Simulation summary

With r2SCAN+SOC, we obtain for substitutional gallium on the boron site in Sc2Rh5ZnB2 [P4/mbm] (1 in 8) (remark: doubtful: it includes the strain energy of another functional's geometry) a substitution energy E_sub of 1.2 eV.
With HSE12s, we obtain for a neutral vacancy on the silicon sublattice in Sr2MnSi2O7 [P-421m] (48-atom cell) (remark: doubtful) a calculated largest spacing between adjacent energy levels near the Fermi level of 1.404 eV.
Calculations on a 2D sheet of At2Br [C2] (1 layer) with DFT (LDA) yield an E_form of -0.3 eV per atom.
Calculations on La2ZnGa2 [C2/m] with SevenNet-0 (machine-learned potential) (remark: without LO-TO splitting) yield a top zone-centre optical mode of 166 cm^-1.
Calculations on YIrSi [Pnma] with r2SCAN+D3(BJ)+SOC yield a DOS within ~0.4 eV of EF of 0.372 states/eV per atom.
Calculations on a neutral vacancy on the cadmium sublattice in cubic cesium cadmium chloride (40-atom cell) with DFT (LDA) yield a maximum local spin moment of 0.000 Bohr magnetons.
Calculations on a neutral Nb-on-Ru antisite (13-fold site) in NbRu3Si2 [P4/mmm] (24-atom cell) with DFT-PBEsol yield a DOS within ~0.4 eV of EF of 0.496 states/eV per atom.
Calculations on stannite-type CuMn2InSe4 [I-42m] with DFT-HSE06 yield a calculated largest spacing between adjacent energy levels near the Fermi level of 1.909 eV, a calculated occupied-unoccupied gap of 1.909 eV and a maximum local spin moment of 4.473 Bohr magnetons.
With DFT-r2SCAN, we obtain for Pd2Si5GeP4 [P1] a mixing energy relative to PdSi3P2 and PdGe3P2 in the P1 structure of 11.56 meV/atom.
With r2SCAN+D3(BJ), we obtain for the (110) facet of CaNbRh2 [P4/mmm] (4.4 Å film) an E_vac − EF of 3.5 eV.
With DFT-PBEsol, we obtain for In6GaNAs6 [Cm] a calculated occupied-unoccupied gap of 0.000 eV.
With DFT-r2SCAN, we obtain for substitutional sulfur on the selenium site in MgCdZn2Se4 [I-42m] (1 in 16) a substitution energy E_sub of -0.2 eV.
Calculations on CsCaSbBr6 [P312] with r2SCAN+SOC (remark: doubtful) yield a directional harmonic mean hole mass ⟨1/mh*⟩⁻¹ of 7.844 m_0.
Calculations on PtAu4Cu5 [P4/mmm] with PET-MAD-S 1.6 (machine-learned potential) (remark: without LO-TO splitting) yield a top zone-centre optical mode of 203 cm^-1.
Calculations on substitutional zirconium on the copper site in β-CuCNS [P63mc] (1 in 8) with r2SCAN+D3(BJ) yield a cell spin magnetic moment of 3 Bohr magnetons and a maximum local spin moment of 0.816 Bohr magnetons.
Calculations on Ni5Cu3Au [Imm2] with EAM (force field) yield a shear modulus (VRH average) of 58.91 GPa, an aggregate Young's modulus Y (VRH) of 154.7 GPa, a maximum zone-centre phonon frequency ω_max of the modelled cell of 260.1 cm^-1, a mixing energy relative to Ni5Cu4 and Ni5Au4 in the I4/mmm structure of -17.20 meV/atom, an isotropic Poisson ratio (VRH) of 0.313 and an isotropic aggregate VP of 4.507 km/s.
Calculations on GaAl3P2Sb2 [Cm] with DFT-r2SCAN yield a polycrystalline shear wave velocity of 3.263 km/s and a Debye temperature (elastic) of 370.7 K.
With DFT-r2SCAN, we obtain for the (11-20) facet of Nb4AlC2P [P-6m2] (4.8 Å film) a DOS within ~0.2 eV of EF of 0.593 states/eV per atom.
With r2SCAN+rVV10, we obtain for PdNi2Al3 [P4/mmm] a calculated band-gap energy of 0.0 eV.
Calculations on the (100) facet of IrIn3 [Pnma] (11.2 Å film) with DFT-HSE06 yield a calculated band-gap energy of 0.0 eV. When bulk IrIn3 (P42/mnm) is measured, the band gap is 0 eV (metallic, no gap).
Calculations on CaCu3O4 [Cmmm] with r2SCAN+rVV10 yield a maximum local spin moment of 0.573 Bohr magnetons.
With DFT-PBEsol, we obtain for the (100) facet of CaGa2SiN4 [I-42m] (9.8 Å film) an ionization potential (IP) of 5.4 eV.
With DFT-PBEsol, we obtain for the (101) facet of Ti2Pd3Ag [P4/mmm] (11.0 Å film) a mean nearest-neighbour distance of 2.612 angstrom, a height difference between the highest and lowest nuclei in the film of 9.937 angstrom and a minimum distance between any two atoms of 2.483 angstrom.
Calculations on calcium ruthenium trioxide (CaRuO3) [Pnma] with DFT-r2SCAN yield a total magnetic moment per atom of 0.4 μB per atom.
With DFT (LDA), we obtain for the (110) facet of TaNbMo2 [P4/mmm] (4.5 Å film) (remark: doubtful: it includes the strain energy of another functional's geometry) a surface energy of 3.0 J/m².
Calculations on a (110) slab of CaLaZnIn (about 8 Å thick) with DFT-r2SCAN yield a calculated band-gap energy of 0.0 eV.
With SOGGA, we obtain for the (11-20) facet of Cd3HgZnS5 [R3m] (8.1 Å film) a calculated min. direct gap of 1.471 eV.
Calculations on a neutral Mg vacancy in MgGa5 [C2/m] (36-atom cell) with DFT-PBEsol yield a DOS within ~0.4 eV of EF of 0.369 states/eV per atom.
With DFT-HSE06, we obtain for the (0001) facet of Ti3Mo2 [R-3m] (4.6 Å film) (remark: doubtful: it includes the strain energy of another functional's geometry) a surface energy of 2.4 J/m².
With DFT-HSE06, we obtain for a (100) slab of ZrPd2Al5 (about 10 Å thick (on the ordered crystal's own axes), with Cd for the outermost Al) a DOS within ~0.2 eV of EF of 0.391 states/eV per atom.
With DFT-HSE06, we obtain for a neutral vacancy on the oxygen sublattice (site 2 of 3) in NbTi3O8 [C2/m] (36-atom cell, from the pure elements) (remark: doubtful: it includes the strain energy of another functional's geometry) an energy of formation of 5.5 eV.
Calculations on the (0001) surface of PuCl3 [P63/m] (4.2 Å film) with CHGNet 0.3.0 (machine-learned potential) yield a surface energy of 0.0 J/m².